First-principles data

At the DFT (r2SCAN) level, the (010) BaSn surface (Cmcm, No. 63) shows an E_surf of 0.3 J m-2.
According to DFT (r2SCAN), Pt5Cu4 (I4/mmm, No. 139) has an average volume per atom of 14 A^3/atom.
According to DFT (r2SCAN), V3Zn (Cmmm) (remark: the magnetic order is undecided) has a maximum local magnetic moment of 0.56 μ_B, a magnetic polarization J of 0.00 T, an absolute spin polarisation at the Fermi level of 0.00 % and an energetic preference for ferromagnetism over the lowest-lying alternative ordering of -1 meV per magnetic atom.
According to DFT (r2SCAN), AgMg2AlTe4 (I-42m, No. 121) has a net spin moment of 0.0 Bohr magnetons per atom.
According to DD-RSH-CAM, as a correction to r2SCAN, the (11-23) In3O3N surface (R-3m, No. 166) (remark: about 0.3 eV less on a face of like energy) has an E_vac − E_CBM (DD-RSH-CAM) of 4.68 eV and a DD-RSH-CAM ionization energy (IE) of the lowest-energy facet of 6.65 eV.
At the hybrid DFT (HSE06) level, Ca3Mn2O7 (Cmc2_1, No. 36) shows a calculated bandgap of 2.7 eV. Measurements on it find a band gap of 1.29 eV (polycrystal, 295 K, diffuse reflectance).
According to r2SCAN+rVV10, the (10-1) Ba2SiTe4 surface (P2_1/m, No. 11) has an electron affinity (semilocal DFT) of 2.66 eV and an ionization potential (semilocal DFT) of 3.97 eV.
According to DFT (r2SCAN), the (01-15) MoCr7 surface (R-3m, No. 166) has a work function φ of 4.0 eV.
According to r2SCANh, Y16Zn7CrS32 (P-43m, No. 215) has a calculated bandgap of 1.4 eV.
According to DFT (r2SCAN), the (10-10) Ti2Nb2GaC3 surface (P6_3/mmc, No. 194) has an E_surf of 1.9 J m-2.
At the r2SCAN+U level, Ca2V3O9 (Cc) shows a maximum local magnetic moment of 0.70 μ_B, a magnetic polarization J of 0.00 T and an energetic preference for ferromagnetism over the lowest-lying alternative ordering of -4 meV per magnetic atom.
At the DFT (r2SCAN) level, the (100) Nb3Mo surface (Pm-3n, No. 223) shows an E_surf of 2.5 J m-2.
At the r2SCAN+rVV10, without spin-orbit coupling, at 300 K level, CuCd2GaTe4 (I-42m) shows an electron DOS mass of 0.09 m0 and a hole density-of-states effective mass of 1.52 m0.
According to DFT (r2SCAN), B_i in ZnTi4N3 (P6_3/mmc, No. 194) has a B binding energy (one added atom) of 0.96 eV, a volume change on inserting one B atom of -2.9 Å3 and a Δμ_tot of the cell upon incorporation of a single B atom of 0.00 μ_B.
According to DFT (r2SCAN), Sc8In7RhF48 (R-3, No. 148) has a K_0 of 14 GPa.
At the hybrid DFT (HSE06) level, Cu2GeSe2S (Cc, No. 9) shows a calculated bandgap of 0.7 eV.
According to DFT (r2SCAN), Mg2ZnS3 (Cc, No. 9) has a net spin moment of 0.0 Bohr magnetons per atom.
According to DFT (r2SCAN), CeMoN2 (Pnma, No. 62) has a ΔH_f of -1.3 eV atom⁻¹.
According to r2SCAN+rVV10, Sc2MgHf (P4/mmm, No. 123) has a net spin moment of 0.0 Bohr magnetons per atom.
According to the study of a defect (r2SCAN+rVV10, against HSE06's band edges), interstitial F in CuGa3As2Te2 (P-4m2) has a mid-gap defect formation energy in the most favourable chemical-potential limit of 0.78 eV and a ΔE_f of the interstitial (E_F at mid-gap, μ of the pure element) of -2.86 eV.
According to DFT (PBEsol), Ta7V6 (R-3m) has a ΔH_f of 0.0 eV atom⁻¹.
According to DFT (r2SCAN), Mg3Ir5B2 (Pbam, No. 55) has an average volume per atom of 13 A^3/atom.
According to r2SCAN+rVV10, ZnIn2GeN4 (I-42m, No. 121) has a ΔH_f of -0.2 eV atom⁻¹.
According to r2SCAN+rVV10, Cs3CuS2 (R-3c, No. 167) has a ρ of 3.84 g/cm3, a formation energy with respect to competing phases of -13 meV per atom and a cohesive energy E_c of 3.20 eV atom⁻¹.
At the DFT (r2SCAN) level, the (001) surface of MgZrN2 (I41/amd) shows an electron affinity (semilocal DFT) of 3.36 eV and an ionization potential (semilocal DFT) of 4.37 eV.
According to DFT (r2SCAN), CaTiO3 (R3c, No. 161) has a shear modulus of elasticity of 79 GPa and an E of 201 GPa. When CaTiO3 (Pnma) is measured, the shear modulus is 106 GPa (ultrasonic interferometry).
At the DFT (PBEsol) level, Hf3SiN2 (P6_3/mmc, No. 194) shows a K_0 of 217 GPa.
At the derived from HSE06, and from the study of self-trapping (r2SCAN, with the carrier's self-interaction removed), with any spin-orbit correction level, scheelite-type BaMoO4 (I41/a) shows a calculated conduction band minimum relative to the small hole polaron level, with any spin-orbit correction to E_g of 3.67 eV.
According to rev-vdW-DF2, the (01-13) δ-Sb2Te surface has a work function φ of 4.5 eV.
According to LDA against the same mixture relaxed again, Al2Hf5N3 (R-3m, No. 166) (compare: mixture) has an energy above the competing phase assemblage in the local-density approximation of 10 meV per atom.
According to hybrid DFT (HSE06), columbite-type MgV2O6 has a net spin moment of 0.0 Bohr magnetons per atom.
According to DFT (r2SCAN), Cs2RbYBr6 (Fm-3m) has a ρ of 3.53 g/cm3, a formation energy with respect to competing phases of 37 meV per atom and a cohesive energy E_c of 3.53 eV atom⁻¹.